Computed values

PET-OMAD-S (machine-learned potential) predicts that In2AsP (space group P-4m2) (+2.4% biaxial strain in the (001) plane) has a strain-induced change in total energy of 6.909 meV atom⁻¹ and a direction-averaged in-plane stress σip (positive for tension) of 1.689 GPa.
DFT (LDA) gives rhombohedral AlP (aluminium phosphide) (space group R3̄m, rhombohedral) (lattice parameters set to GaP values) an electron effective mass m* of 0.22 mₑ.
rev-vdW-DF2 predicts that orthorhombic ordered Sn₀.₅Ge₀.₅Te₂ (space group Cmc2₁, orthorhombic) (+1.5% biaxial strain parallel to (010)) has a first-shell Sn bond distance (max.) of 3.087 Å.
rigid-ion Morse (force field) gives monoclinic ordered Mg₀.₅Zn₀.₅O (space group C2/m, monoclinic) a cell volume per atom of 9.3 Å^3/atom.
DFT (r2SCAN) gives an atomically thin sheet of AlCl₃ (aluminium chloride) (+2% in-plane biaxial strain) (remark: doubtful) an electron effective mass m* of 1.67 mₑ.
DFT (PBEsol) gives orthorhombic Pb₂TiVS₆ (space group Pmm2, orthorhombic) a net spin moment of 0.10 μB/atom.
In the lab, SnSe (Pnma) shows a bulk modulus of 31 GPa (isothermal). DFT (PBE) predicts that rock-salt tin monoselenide (space group Fm3̄m, cubic) has a bulk elastic modulus of 49 GPa.
DFT (PBE) predicts that orthorhombic HfZr₂SiO₈ (space group C222, orthorhombic) (remark: doubtful) has an orientationally averaged effective hole mass (harmonic average) of 3.608 mₑ.